Calculated properties

Hf3ZrS8 (Pm) | PET-MAD-S 1.6+D3(BJ) (machine-learned potential) | formation energy -1.90 eV atom⁻¹
K (Im3̄m), -2% equibiaxial strain in (001) | AM05 | density of states N(E) averaged over approximately EF ± 0.2 eV 0.752 states/eV per atom | Fermi-surface average of vF 8.249 10⁵ m/s | elastic strain energy 0.601 meV/atom | average in-plane stress (tensile positive) -0.049 GPa
Be (P63/mmc) | PET-OMAD-S (machine-learned potential) | bulk modulus B 119 GPa; vs lab value: bulk modulus = 110 GPa (hcp)
stannite Cu2CdSiTe4 (I-42m) | DFT (LDA) | volume 26.7 Å^3/atom
MoCu₂ (I4/mmm) | SevenNet-0 (machine-learned potential) | formation energy 0.20 eV atom⁻¹
ordered BeSe₀.₅Te₀.₅ (I4̄2d) | DFT (LDA) | softest optical mode frequency at q = 0 (negative if unstable) 111.5 1/cm | mean high-frequency relative permittivity 6.983 | orientationally averaged refractive index in the long-wavelength limit 2.643 | birefringence (ne − no) 0.005
alpha-Sr₂VO₄, +2.4% equibiaxial strain in (100) | r2SCAN+D3(BJ)-ATM | computed Eg 0.00 eV; vs lab value: Sr2VO4 (I4/mmm): band gap = 0.2 eV (film, optical conductivity)
ordered Si₀.₅Ge₀.₅ (Amm2) | GFN1-xTB (tight binding) | softest optical mode frequency at q = 0 (negative if unstable) 59.96 1/cm
Lu₂Si₂O₇ (C2/m) | DFT-r2SCAN | distance from oxygen to the closest atom in its first coordination shell 1.622 Å | longest O–neighbour distance in the first coordination sphere 1.633 Å
Ga₅P₂As₂Sb (I4̄m2) | GFN1-xTB (tight binding) | volume 24.3 Å^3/atom
AlB₃N₃As (R3m) | MACE-MPA-0 (machine-learned potential) | softest optical mode frequency at q = 0 (negative if unstable) 123.1 1/cm
YTi2Al9 (P-3m1) | PET-OMAD-S (machine-learned potential) | vt (polycrystal) 4.104 km s⁻¹ | ΘD (elastic) 531.3 K
VW (Fd3̄m), lattice fixed to that of TaW | DFT-PBEsol (remark: without LO-TO splitting) | highest-frequency Γ mode without LO–TO splitting 224 1/cm
SrHfSi₂O₇ (Cmcm) | DFT-r2SCAN | static k value 9.1
ScAgTe₂ (R3m) | AM05 (remark: doubtful: it includes the strain energy of another functional's geometry) | formation energy -0.76 eV atom⁻¹
MgCdSi₂As₄ (I4̄), ε_[110] = +2.4%, uniaxial | DFT-PBEsol | elastic strain energy 2.942 meV/atom | uniaxial stress (tension positive) 1.651 GPa
Sc₂AsS (R3̄m) | TM | volume 18.9 Å^3/atom
CaHf₂Ir₂ (I4/mmm) | MACE-MPA-0 (machine-learned potential) | softest optical mode frequency at q = 0 (negative if unstable) 83.52 1/cm
Y₂CuZnP₂O₂ (P4̄m2) | DFT-HSE06 | volume 15.9 Å^3/atom
ordered Cd₀.₈Hg₀.₂Te (R3m), +4.5% [112̄0]/[0001] shear strain | DFT-r2SCAN | softest optical mode frequency at q = 0 (negative if unstable) 17.05 1/cm
w-BN (P63mc), +3.38% shear strain between [1-100] and [11-20] | HISS | computed Eg 7.15 eV; vs lab value: unstrained BN (hexagonal, P63/mmc): band gap = 6.4 eV (approximate)
B₄N₂AsP (Pm) | DFT-HSE06 | volume 9.0 Å^3/atom
WGeSi (P-62m) | DFT-r2SCAN | volume 15.2 Å^3/atom
Gd₂CN₂O₂ (P3̄m1) | DFT-HSE06 | magnetization M 2.00 μ_B/atom